Calculated properties

MACE-MPA-0 (machine-learned potential) run on In2Ga2PSb3 (space group R3m, #160) finished: lowest optical phonon at the zone centre (negative if imaginary) = 31.00 cm⁻¹
PBEsol run on Ba4N2FBr (space group R-3m, #166) finished: elastic Debye temperature = 222.9 K
PBEsol run on NaLiBe2As2 (space group P-3m1, #164) finished: theoretical smallest direct gap = 1.849 eV
rVV10 run on NaTaOCl4 (space group C2, #5) finished: bulk modulus = 25 GPa
PBEsol run on ScMo2Al4 (space group I4/mmm) finished: lowest optical phonon at the zone centre (negative if imaginary) = 138.5 cm⁻¹, resistivity from phonons at 300 K (in the basal plane) = 17.70 μΩ cm, resistivity from phonons at 300 K (along c) = 29.97 μΩ cm, electron-phonon coupling constant λ = 0.254, electrons' mean free path at 300 K = 8.237 nm
r²SCAN run on Mg2SnSiO6 (space group C2/m, #12) (remark: doubtful) finished: hole mass (harmonic mean over directions) = 2.288 m_e
r²SCAN run on Pb6S5 (space group C2/m, #12), -1% (001) biaxial strain finished: lowest optical phonon at the zone centre (negative if imaginary) = -58.31 cm⁻¹
HSE12s run on SrCd2O3 (space group Cmmm, #65) finished: theoretical band gap = 1.05 eV
SCAN run on BaCa2P2 (space group P-3m1, #164), +3% uniaxial strain parallel to [11-20] finished: volume = 31.1 Å³/atom
PBEsol run on GeS2 (space group Fdd2), +1.6% uniaxial strain along [010] finished: volume = 27.8 Å³/atom [expt.: unstrained GeS2 (Fdd2): volume = 24.82 Å³/atom (diffraction)]
r²SCAN run on TiRh4Al3 (space group I4/mmm, #139) finished: volume = 13.6 Å³/atom
PBEsol+DMFT run on RhCo2Al3 (space group P4/mmm, #123) finished: largest lasting moment of a d shell in the paramagnet = 0.196 μB, largest instantaneous moment of a d shell = 1.337 μB, mass enhancement of the quasiparticles = 1.449